DFT results

Crystal  Symmetry  Case  Functional  Remark  Result  observed
K2TeAt6  I4/m  -  HSE06  -  density 5.800 g/cm³; mean distance to the nearest neighbour 3.213 Å; lattice constant a 8.178 Å; lattice constant c 12.55 Å; mean distance from the K site to its 8 nearest neighbours 3.964 Å  -
yttrium phosphide  Cmcm  -  r²SCAN  -  density 4.427 g/cm³; mean distance to the nearest neighbour 2.802 Å; lattice constant a 3.810 Å; lattice constant b 11.31 Å; lattice constant c 4.172 Å; mean distance from the P site to its 2 nearest neighbours 2.814 Å  YP (Fm-3m): density 4.32 g/cm³ (X-ray)
KAlSeTe  Cc  -  r²SCAN  -  density 3.485 g/cm³; mean distance to the nearest neighbour 2.658 Å  -
Fe3Mn2  I4/mmm  -  PBEsol  -  density 8.581 g/cm³; mean distance to the nearest neighbour 2.390 Å; lattice constant a 2.756 Å; lattice constant c 14.13 Å; mean distance from the Mn site to its 8 nearest neighbours 2.400 Å  -
Hg2SnSiAs4  Fmm2  -  PBEsol  -  density 6.739 g/cm³; mean distance to the nearest neighbour 2.484 Å  -
C4H6N2Te2Ge  Pmmn  -  HSE06+D3  -  density 2.579 g/cm³; mean distance to the nearest neighbour 1.279 Å; lattice constant a 8.376 Å; lattice constant b 11.47 Å; lattice constant c 5.497 Å; mean distance from the Te site to its first shell of neighbours 1.957 Å  -
As3N5  C2/c  -  HSE06  -  density 4.032 g/cm³; mean distance to the nearest neighbour 1.725 Å; lattice constant a 8.802 Å; lattice constant b 6.219 Å; lattice constant c 9.857 Å; β of the conventional cell 115.8 °  -
Sc2Ni2Zn  Immm  -  r²SCAN  -  density 5.768 g/cm³; mean distance to the nearest neighbour 2.481 Å; lattice constant a 4.079 Å; lattice constant b 5.150 Å; lattice constant c 7.473 Å; mean distance from the Ni site to its first shell of neighbours 2.347 Å  -
wurtzite InSb  P63mc  -  r²SCAN  -  density 5.570 g/cm³; mean distance to the nearest neighbour 2.838 Å; lattice constant a 4.625 Å; lattice constant c 7.614 Å; shortest distance from In to another atom 2.838 Å  InSb (P63mc): a = 4.571, c = 7.522 Å (nanostructure, X-ray diffraction); InSb (cubic -43m, F-43m): density 5770 kg/m³
Ba2Cr4As4N  Pmmm  ferromagnetic (100) sheets with alternating magnetization  r²SCAN  -  density 5.806 g/cm³; mean distance to the nearest neighbour 2.475 Å  -
Sc6ZnS2  P-62m  -  r²SCAN  -  density 3.853 g/cm³; mean distance to the nearest neighbour 2.767 Å; lattice constant a 7.324 Å; lattice constant c 3.705 Å; mean distance from the S site to its 9 nearest neighbours 2.838 Å  -
half-Heusler ZrPtPb  -  -  HSE06  -  density 12.28 g/cm³; mean distance to the nearest neighbour 2.788 Å; lattice constant a 6.439 Å; mean distance from the Zr site to its 4 nearest neighbours 2.788 Å  -
Zr4PtIn3  P4/mmm  -  r²SCAN  -  density 8.929 g/cm³; mean distance to the nearest neighbour 3.040 Å; lattice constant a 3.135 Å; lattice constant c 17.11 Å; mean distance from the Pt site to its 12 nearest neighbours 2.968 Å  -
Hf2NbIn  Cmcm  -  r²SCAN  -  density 11.37 g/cm³; mean distance to the nearest neighbour 2.921 Å; lattice constant a 6.503 Å; lattice constant b 10.15 Å; lattice constant c 4.996 Å; mean distance from the In site to its 12 nearest neighbours 3.101 Å  -
WNiRu  Cmmm  -  r²SCAN  -  density 14.26 g/cm³; mean distance to the nearest neighbour 2.610 Å; lattice constant a 3.758 Å; lattice constant b 11.39 Å; lattice constant c 3.742 Å; mean distance from the Ru site to its 13 nearest neighbours 2.754 Å  -
V2Mn  P-3m1  -  r²SCAN  -  density 7.169 g/cm³; mean distance to the nearest neighbour 2.486 Å; lattice constant a 4.097 Å; lattice constant c 4.998 Å; mean distance from the Mn site to its 8 nearest neighbours 2.502 Å  -
Mn2PtPd  Pmmm  -  PBEsol  not the ground state  density 11.85 g/cm³; mean distance to the nearest neighbour 2.673 Å; lattice constant a 2.897 Å; lattice constant b 3.437 Å; lattice constant c 5.791 Å; mean distance from the Mn site to its 12 nearest neighbours 2.748 Å  -
Sc2InGaN4  Imm2  -  HSE06  -  density 4.929 g/cm³; mean distance to the nearest neighbour 2.035 Å; lattice constant a 6.770 Å; lattice constant b 6.831 Å; lattice constant c 9.631 Å  -
Ag2InGaSe4  I-4  -  PBEsol  -  density 5.547 g/cm³; mean distance to the nearest neighbour 2.470 Å; lattice constant a 5.730 Å; lattice constant c 13.06 Å; mean distance from the Ag site to its 3 nearest neighbours 2.549 Å  -
InSe2  P-3m1  -  PBEsol  -  density 6.482 g/cm³; mean distance to the nearest neighbour 2.756 Å; lattice constant a 3.997 Å; lattice constant c 5.051 Å; mean distance from the Se site to its 6 nearest neighbours 2.917 Å  -
CoGe2  I4/mcm  -  PBEsol  -  density 8.347 g/cm³; mean distance to the nearest neighbour 2.481 Å; lattice constant a 5.693 Å; lattice constant c 5.013 Å; mean distance from the Co site to its 10 nearest neighbours 2.486 Å  CoGe2 (face-centered orthorhombic): density 7.5 g/cm³
Mn2CuIn3  P4/mmm  -  r²SCAN  -  density 7.997 g/cm³; mean distance to the nearest neighbour 2.874 Å; lattice constant a 3.036 Å; lattice constant c 11.66 Å; mean distance from the Cu site to its 12 nearest neighbours 2.887 Å  -
Pb4MgS5  I4  -  HSE06  -  density 6.703 g/cm³; mean distance to the nearest neighbour 2.691 Å; lattice constant a 9.207 Å; lattice constant c 5.924 Å; mean distance from the Mg site to its 5 nearest neighbours 2.624 Å  -
VMo3B4  P-1  -  r²SCAN  -  density 7.910 g/cm³; mean distance to the nearest neighbour 2.046 Å; lattice constant a 5.416 Å; lattice constant b 5.418 Å; lattice constant c 5.867 Å  -
Mn5Au7  C2/m  -  r²SCAN  -  density 13.72 g/cm³; mean distance to the nearest neighbour 2.764 Å; lattice constant a 8.848 Å; lattice constant b 4.055 Å; lattice constant c 11.54 Å; β of the conventional cell 104.8 °  -
NaBa2Sr2B3N6  Fmmm  -  HSE06  -  density 4.276 g/cm³; mean distance to the nearest neighbour 1.838 Å; lattice constant a 7.704 Å; lattice constant b 10.57 Å; lattice constant c 11.24 Å; mean distance from the Ba site to its 6 nearest neighbours 2.873 Å  -
Al2In2NPAs2  Amm2  -  r²SCAN  -  density 4.655 g/cm³; mean distance to the nearest neighbour 2.237 Å; lattice constant a 7.822 Å; lattice constant b 7.898 Å; lattice constant c 11.05 Å  -
Hf2PdSi2  C2/m  -  r²SCAN  -  density 10.42 g/cm³; mean distance to the nearest neighbour 2.511 Å; lattice constant a 10.19 Å; lattice constant b 3.912 Å; lattice constant c 9.430 Å; β of the conventional cell 118.3 °  -
NbTa3B4  Pmm2  -  r²SCAN  -  density 12.48 g/cm³; mean distance to the nearest neighbour 2.143 Å; lattice constant a 3.158 Å; lattice constant b 3.286 Å; lattice constant c 8.707 Å; mean distance from the Nb site to its 7 nearest neighbours 2.433 Å  -
Ag7Ni2  Fmmm  -  r²SCAN  -  density 10.23 g/cm³; mean distance to the nearest neighbour 2.687 Å; lattice constant a 3.978 Å; lattice constant b 11.82 Å; lattice constant c 12.05 Å; shortest distance from Ag to another atom 2.648 Å  -
HfFePb2O6  Fm-3m  -  r²SCAN  -  density 9.750 g/cm³; mean distance to the nearest neighbour 2.123 Å; lattice constant a 7.976 Å; mean distance from the Hf site to its 6 nearest neighbours 2.055 Å  -
HfAl3C2N2  C2/m  -  r²SCAN  -  density 6.317 g/cm³; mean distance to the nearest neighbour 2.081 Å; lattice constant a 11.35 Å; lattice constant b 2.997 Å; lattice constant c 5.258 Å; β of the conventional cell 113.7 °  -